{"formula": "orthorhombic SrCaSn2O6 (strontium calcium tin oxide)", "sg": "Pmma, No. 51", "case": "Pmma atomic arrangement with 67% mixed pairs", "xc": "r2SCAN", "computed VBM–CBM gap [eV]": 2.74}
{"formula": "cubic BaPbTi2O6 (barium lead titanium oxide)", "sg": "Fm-3m, No. 225", "case": "under an applied pressure of 8 GPa", "xc": "PBEsol", "computed VBM–CBM gap [eV]": 1.84}
{"formula": "rhombohedral germanium(II) telluride", "xc": "HSE06", "computed VBM–CBM gap [eV]": 0.58, "expt.": "band gap 0.6 eV (distorted rock salt)"}
{"formula": "Co3Sn2", "sg": "R-3m", "xc": "PBEsol", "computed VBM–CBM gap [eV]": 0.00}
{"formula": "Ge3CO8", "sg": "Cmmm", "xc": "HSE06@PBE", "computed VBM–CBM gap [eV]": 2.59}
{"formula": "thortveitite-type In2Ge2O7", "sg": "C2/m", "case": "+1.6% uniaxial strain along [100]", "xc": "PBE", "computed VBM–CBM gap [eV]": 1.81, "expt.": "unstrained In2Ge2O7 (C2/m): band gap 4.43 eV"}
{"formula": "NbSeI2", "case": "sheet", "xc": "AM05", "computed VBM–CBM gap [eV]": 0.74}
{"formula": "cubic gold dioxide", "sg": "Fm-3m, No. 225", "xc": "PBEsol", "computed VBM–CBM gap [eV]": 0.00}
{"formula": "t-elemental selenium", "xc": "HSE06", "computed VBM–CBM gap [eV]": 1.62, "expt.": "band gap 1.74 eV"}
{"formula": "CdSiP2", "sg": "P3m1", "xc": "HSE06", "computed VBM–CBM gap [eV]": 0.00, "expt.": "CdSiP2 (chalcopyrite, I-42d): band gap 2.2 eV (0 K)"}
{"formula": "MgSnGe2As4", "sg": "Cm", "xc": "r2SCAN", "computed VBM–CBM gap [eV]": 0.00}
{"formula": "hexagonal K3Li3Bi2 intermetallic", "sg": "P-6m2, No. 187", "xc": "HSE06+D4", "computed VBM–CBM gap [eV]": 0.62}